| compound | symmetry | case | observed | functional | remark | result |
|---|---|---|---|---|---|---|
| HfZrO4 | P-4m2 | neutral Zr vacancy, 24-atom cell | - | GGA-PBE | - | calculated widest gap near the Fermi level 3.293 eV; calculated gap between filled and empty levels 0.186 eV |
| monoclinic BiSe4Ta | P2/m, No. 10 | two-dimensional crystal, layer count 1 | - | PBE+D3(BJ) | - | formation energy -0.38 eV/atom |
| sphalerite zinc telluride | - | (110) slab, film 8.6 angstroms in thickness | ionisation energy 5.76 eV ((110) face) | GGA-PBEsol | - | ionization energy 5.18 eV |
| tetragonal bismuth oxychloride | P4/nmm, No. 129 | two-dimensional crystal, N = 2 layers | - | HSE06@PBE | - | ionization energy 8.21 eV |
| TaWGeSi3 | Amm2 | (010) surface, 6.9 Å film | - | GGA-PBE | - | density of states within about 0.2 eV of the Fermi level 0.672 states/eV per atom |
| tungsten ditelluride | - | Sb_W in a sheet, substitution level 1/12 | - | r2SCAN+rVV10 | doubtful: it includes the strain energy of another functional's geometry | substitution energy 2.83 eV |
| HfSe | - | (11-20) slab, thickness ~9 Å, O replacing the outermost Se atoms | - | GGA-PBEsol | - | density of states within about 0.2 eV of the Fermi level 0.548 states/eV per atom |
| HfTiN2 | P4/mmm | - | - | LAK | - | density of states within about 0.4 eV of the Fermi level 0.409 states/eV per atom |
| HfZrN2 | P-6m2 | (11-20) surface, 9.5 Å film | - | GGA-PBEsol | doubtful: it includes the strain energy of another functional's geometry | surface energy 2.76 J/m2 |
| cubic Al3N4Sc | P-43m, No. 215 | - | - | GGA-PBEsol | - | calculated band gap 3.16 eV |
| Mo3MnAl2 | P4mm | (110) surface, 8.7 Å film | - | GGA-PBEsol | doubtful | surface energy 2.27 J/m2 |
| HfO2 | P42/nmc | La substituting for Hf, under +0.5% of biaxial strain in the (001) plane, 1 in 8 | - | MACE-MPA-0 (machine-learned potential) | - | substitution energy 2.89 eV |
| trigonal C2SiSn | P3m1, No. 156 | (11-20) slab, film 8.4 angstroms in thickness | - | GGA-PBE | - | electron affinity 4.54 eV |
| ZrRuP | Pnma | (001) surface, 14.6 Å film | - | GGA-PBEsol | - | density of states within about 0.2 eV of the Fermi level 0.756 states/eV per atom |
| silicon-XII | - | (10-11) slab, 5.8 Å thick hydrogen-passivated film | - | GGA-PBE | - | electron affinity 3.55 eV |
| rhombohedral C5NbTa4 | R-3m, No. 166 | Hf_Ta (site 2 of 2), 25% Hf doping | - | LAK | - | density of states within about 0.4 eV of the Fermi level 0.259 states/eV per atom |
| tetragonal Lu2N4O3Si3 | P-42_1m, No. 113 | (100) slab, film 3.8 angstroms in thickness | - | r²SCAN | - | electron affinity 2.43 eV |
| monoclinic Mo4S3Se3Te2 | Pm, No. 6 | neutral V_Te (site 2 of 2), 24 atoms per supercell, pure elements as reference | - | rSCAN | doubtful: it includes the strain energy of another functional's geometry | formation energy 1.92 eV |
| orthorhombic Ge3O8Sn | Cmmm, No. 65 | neutral Sn_Ge (site 1 of 2), calculated in a cell of 24 atoms | - | GGA-PBE | - | calculated widest gap near the Fermi level 1.535 eV; calculated gap between filled and empty levels 1.535 eV |
| hexagonal gallium phosphide | - | - | GaP (F-43m): volume 20.24 Å³/atom (diffraction) | GGA-PBE | - | volume 20.8 Å³/atom |
| trigonal Al6Ga2S3Se3Te2 | P3m1, No. 156 | - | - | PBE+D3(BJ) | - | density 3.743 g/cm³; mean distance to the nearest neighbour 2.454 Å; lattice constant a 3.761 Å; lattice constant c 32.22 Å; mean distance from Ga to its 4 nearest neighbours 2.451 Å; mean distance from Al to its 4 nearest neighbours 2.492 Å |
| tetragonal CaO6SrTi2 | I-42m, No. 121 | (100) slab, film 5.5 angstroms in thickness | - | GGA-PBEsol | - | calculated smallest direct gap 3.173 eV |
| h-ScN | P63/mmc | - | - | GGA-PBE | - | hole mass (harmonic mean over directions) 0.339 m_e |
| monoclinic BiSb3Se2Te4 | Cm, No. 8 | two-dimensional crystal, N = 2 layers | - | optB88-vdW | - | ionization energy 4.91 eV |
| orthorhombic antimony selenoiodide | Pnma, No. 62 | - | a = 8.708, b = 4.131, c = 10.422 Å (on the paper's own axes) | PBE+D3(BJ) | - | lattice constant a 8.619 Å; lattice constant b 4.112 Å; lattice constant c 10.42 Å |
| CdSn2Te3 | P-3m1 | (10-10) surface, 15.5 Å film | - | GGA-PBE | - | surface energy 0.23 J/m2 |
| YMn2GeC | Cmcm | (100) surface, 7.4 Å film | - | r²SCAN | - | density of states within about 0.2 eV of the Fermi level 0.495 states/eV per atom; spin polarisation near the Fermi level -4.50 %; largest spin moment on one atom 2.499 μB |
| monoclinic GeS2Sn | Cm, No. 8 | (010) slab, film 7.8 angstroms in thickness | - | HSE06@PBE | - | calculated smallest direct gap 1.426 eV |
| trigonal Hg2MgS3 | P3m1, No. 156 | (11-20) slab, film 4.1 angstroms in thickness | - | GGA-PBEsol | - | electron affinity 4.07 eV |
| orthorhombic Al2InN8Sc3Y2 | Pmm2, No. 25 | - | - | GGA-PBE | - | hole mass (harmonic mean over directions) 0.436 m_e; highest zone-centre vibration of the computed cell 681.8 cm⁻¹ |
| trigonal silver aluminum sulfide | P3m1, No. 156 | - | volume 18.14 Å³/atom (diffraction) | GGA-PBEsol | - | volume 17.9 Å³/atom |
| tetragonal Cu4Ti3W | I4mm, No. 107 | - | - | EAM (force field) | - | volume 14.7 Å³/atom |